Computed values

With r2SCAN+U, we obtain for BaCrO4 in Pnma a volume of 15.4 Å³/atom. Measurements on BaCrO4 (Pnma) find a volume of 15.38 Å³/atom (diffraction).